Compound & Space group & Case & measured & Functional & Volume [Å³/atom] \\
\hline
Cr2MoVN4 & P3m1 & +2.4% biaxial strain in the (0001) plane & - & MACE-MPA-0 (machine-learned potential) & 9 \\
CuAg & P$\bar{3}$m1 & - & - & optPBE-vdW & 15 \\
zinc blende gallium monophosphide & F$\bar{4}$3m & - & volume 20.24 Å³/atom (diffraction) & PBEsol+D3(BJ) & 20 \\
Ta3NbNi2 & Amm2 & - & - & HSE & 15 \\
LaYCu$_{2}$ & P4/mmm & - & - & optPBE-vdW & 23 \\
low-pressure magnesium boronitride & - & - & volume 12.46 Å³/atom (diffraction) & GGA-PBEsol & 12 \\
Ti$_{2}$SiO$_{6}$ & P$\bar{3}$1m & - & - & HSE & 9 \\
La$_{2}$Se$_{2}$Po & C2/m & - & - & GGA-PBEsol & 32 \\